Simulation summary

Crystal	Symmetry	Case	Theory	Remark	Volume per atom [Å³ per atom]	experiment
UAsTe	P4/nmm	+1.5% biaxial strain in the (001) plane	HSE06	-	25.8	unstrained UAsTe (P4/nmm): volume 25.36 Å³/atom (diffraction)
MoRuGe (molybdenum ruthenium germanide)	P-6m2	-	LDA	-	14.0	-
C<sub>7</sub>H<sub>4</sub>BrNO	P2<sub>1</sub>	-	r²SCAN+D3(BJ)	-	11.5	volume 11.71 Å³/atom (100 K, diffraction)
Ba2Bi2O5	Ima2	-4.5% biaxial strain in the (001) plane	PET-OMat-S (machine-learned potential)	-	19.3	-
Co2Pt3Ni2	I4mm	+1.2% uniaxial strain along [110]	SevenNet-0 (machine-learned potential)	-	13.0	-
Mg<sub>3</sub>SSe<sub>2</sub>	Immm	-	WC	-	19.8	-
Sc<sub>3</sub>MnPd<sub>4</sub> intermetallic	P4/mmm	-	r2SCAN	-	17.5	-
Nb<sub>6</sub>FeAl<sub>2</sub> intermetallic	P-62m	-	HSE06	-	16.7	-
TaTiW<sub>4</sub> intermetallic	C2/m	-1.6% strain applied along the [010] axis	PBEsol	-	15.8	-
Pb<sub>2</sub>ZrO<sub>2</sub>Se<sub>2</sub>	I4/mmm	+1% strain applied along the [110] axis	PET-OMAD-S (machine-learned potential)	-	20.1	-
Sn<sub>3</sub>ZnTe<sub>4</sub> (tin zinc telluride)	R-3m	-	PET-MAD-S 1.6 (machine-learned potential)	-	30.0	-
Co<sub>7</sub>Ga intermetallic	I4/mmm	-	r2SCAN	doubtful	11.2	-
Sr<sub>3</sub>Ge<sub>2</sub>O<sub>7</sub>	I4/mmm	-1.5% strain applied along the [110] axis	PBEsol	-	12.0	-
C<sub>18</sub>H<sub>10</sub>Cl<sub>2</sub>N<sub>2</sub>O<sub>4</sub>	P2<sub>1</sub>/c	at a pressure of 1.5 GPa	rVV10	-	9.4	C18H10Cl2N2O4 (P21/c) at ambient pressure: volume 10.73 Å³/atom (300 K, diffraction)
W3MoGe2Si6	Pm	+3% uniaxial strain along [010]	PBEsol	-	14.1	-
AuAlTi<sub>2</sub>O<sub>6</sub> (gold aluminum titanium oxide)	P4/mmm	at a pressure of 3 GPa	PBEsol	-	10.7	-
Ba<sub>6</sub>MgPbO<sub>2</sub> (barium magnesium lead oxide)	Fm-3m	+1% (001) biaxial strain	PET-MAD-S 1.6 (machine-learned potential)	-	34.0	-
HfSe<sub>3</sub> (hafnium selenide)	P2<sub>1</sub>/m	-1.5% strain applied along the [010] axis	HSE06+D3	-	23.5	-
MnNi<sub>10</sub> intermetallic	C2/m	+2.4% strain applied along the [010] axis	MEAM (force field)	-	11.1	-
InAlO<sub>3</sub> (indium aluminum oxide)	R3c	-0.5% (0001) biaxial strain	SCAN	-	10.1	-
orthorhombic RuB<sub>2</sub>	-	-	SevenNet-l3i5 (machine-learned potential)	-	9.1	volume 8.97 Å³/atom (diffraction)
Rb<sub>3</sub>TaSeTe<sub>3</sub>	Cm	Cm ordering, 53% unlike pairs	HSE06	-	42.9	-
Nb<sub>3</sub>Co<sub>4</sub>Ge<sub>2</sub>Si<sub>2</sub>	Immm	-	PBEsol	-	13.1	-
Ta5W4Mo	P4/mmm	+3% uniaxial strain along [110]	HSE06	-	16.8	-
AlBrI2	P-1	at 8 GPa	rev-vdW-DF2	-	27.0	-
Ba<sub>3</sub>Ga<sub>2</sub>O<sub>6</sub> (barium gallium oxide)	I4/mmm	at a pressure of 5 GPa	PBEsol	-	14.6	-
Cd4MgHgSe4Te2	Pmm2	-	LDA	-	29.1	-
21H-SiC	-	+2% (0001) biaxial strain	Vashishta (force field)	-	10.6	unstrained SiC (24-layer polytype, R3m): volume 10.37 Å³/atom (diffraction)
C4H5N3O2	P1	-1% uniaxial strain along [010]	HSE06+D3	-	9.5	unstrained C4H5N3O2 (P1): volume 9.69 Å³/atom (105 K, diffraction)
Li3LuAs2	P-3m1, no. 164	-	r2SCAN	-	16.8	-
Li<sub>2</sub>HgSnS<sub>2</sub>Te<sub>2</sub>	C2	-	PET-OMAD-S+D3(BJ) (machine-learned potential)	-	25.4	-
BaSrZrTiO6	F-43m	+3% uniaxial strain along [001]	rigid-ion Morse (force field)	-	13.6	-